## Sc2TlC in R-3m
r2SCAN meta-GGA results
electrical resistivity of a square nanowire 8 nm wide at 300 K (r2SCAN): 24.1 uOhm cm

## ThBeC in P63/mmc
r2SCAN+rVV10 results
calculated band gap: 0.00 eV

## wurtzite ZnS in P63mc
r2SCAN meta-GGA results
maximum eigenvalue of the hole effective-mass tensor: 1.479 m_e
vertical energy spacing from the valence band edge to the next band below: 0.00 eV
experiment: hole mass 0.49 m_e (in the basal plane, top)

## monoclinic silver hexacyanoiridate(III) in No. 8
r2SCAN meta-GGA results
volume per atom: 21.1 Å³/atom

## orthorhombic Nb<sub>3</sub>B<sub>3</sub>C in No. 63
r2SCAN meta-GGA results
net magnetization: 0.00 μB/atom

## Cs3HgAsS in P63mc
at 0 K, r2SCAN+rVV10 results
largest clamped electro-optic coefficient: 3.49 pm/V
maximum n³r (clamped): 30.6 pm/V
clamped n³r/ε in the optimal direction (ε parallel to the applied field): 3.50 pm/V

## RbAlBr3 in P21/c
r2SCAN meta-GGA results
E<sub>form</sub>: -1.53 eV atom⁻¹

## cubic Bi<sub>12</sub>SnO<sub>20</sub> in No. 197
an optimally tuned hybrid (PBE-based, with a spin-orbit correction) results
calculated energy difference ΔE<sub>g</sub> between the smallest direct and fundamental band gaps using the optimally tuned (OT) hybrid: 0.22 eV

## monoclinic CaSc<sub>2</sub>Te<sub>2</sub>Br<sub>4</sub> in No. 12
r2SCAN meta-GGA results
calculated band gap: 1.55 eV

## orthorhombic silicon diiodide in No. 62
HSE06 hybrid DFT results
calculated lowest direct bandgap: 1.82 eV

## tetragonal MgRh<sub>2</sub>H<sub>2</sub> in No. 139
r2SCAN meta-GGA results
mass per unit volume: 8.01 g/cm³
E<sub>hull</sub> (compound itself excluded from the hull): 133 meV atom⁻¹
cohesive energy: 3.64 eV atom⁻¹
density of states at the Fermi level: 0.41 per eV per atom

## rhombohedral Li<sub>8</sub>OF<sub>3</sub> in No. 166
DFT (PBE) results
E<sub>form</sub>: -1.85 eV atom⁻¹

## MgAgAs-type LuPtSb
Boltzmann equation in r2SCAN results
isotropic average of the lattice thermal conductivity at 300 K at the r2SCAN level: 7.9 W/mK

## Dy2Pd4InBi in P4/mmm
r2SCAN meta-GGA results
volume per atom: 19.8 Å³/atom

## TiSn in P63/mmc, no spin
r2SCAN meta-GGA results
volume per atom: 22.2 Å³/atom

## SrCdSbH in P3m1
r2SCAN meta-GGA results
high-frequency relative permittivity: 9.71
frequency of the softest optical mode at the Brillouin-zone center: 89 cm-1
highest phonon frequency at Γ with the non-analytical term correction: 1244 cm-1
average frequency of the IR-active modes: 115 cm-1

## rhombohedral ordered K<sub>0.75</sub>Na<sub>0.25</sub>F in No. 166
r2SCAN meta-GGA results
volume per atom: 17.0 Å³/atom

## RbBiO2 in R-3m
r2SCAN meta-GGA results
remark: without LO-TO splitting
highest Γ-point phonon frequency: 396 cm-1

## TbCoNiSi6 in Cmcm
r2SCAN meta-GGA results
remark: 4f moments left out
net magnetization: 0.00 μB/atom

## monoclinic calcium pernitride in No. 15
r2SCAN+rVV10, from the Fermi surface results
mean free-carrier plasma frequency ω<sub>pl</sub>: 5.06 eV

## tetragonal potassium tetraperoxotantalate(V) in No. 121
HSE06 hybrid DFT results
calculated band gap: 5.51 eV

## cubic W<sub>3</sub>Re in No. 223
r2SCAN meta-GGA results
volume per atom: 15.8 Å³/atom

## TlInSe2 in I4/mcm
a calculation of effective masses (r2SCAN on HSE06+D3's structure, without spin-orbit coupling) results
mean hole effective mass m<sub>h</sub>*: 0.42 m_e
conduction-band density of states effective mass: 0.44 m_e
m*<sub>e</sub> along the lightest axis: 0.44 m_e
electron effective mass in the heaviest direction: 0.45 m_e
energy separation to the next conduction band at the CBM: 1.72 eV
m*<sub>DOS</sub>,h: 0.51 m_e

## orthorhombic MgGeAs in No. 44
DFT (PBEsol) results
net magnetization: 0.00 μB/atom